DFT results

Formula, Space group, Theory, Volume [Å3/atom], experimental value
Sr-åkermanite (Sr2MgSi2O7), -, r2SCAN, 13.8, "volume 13.81 Å³/atom (293 K, diffraction)"
tetragonal BaLa2ZnO5, I4/mcm, HSE06, 15.3, volume 15.38 Å³/atom (diffraction)
monoclinic Rh4SbAs3, Pm, r2SCAN+rVV10, 16.2, -
trigonal Hf5PbSnB8, P3m1, PBEsol, 12.5, -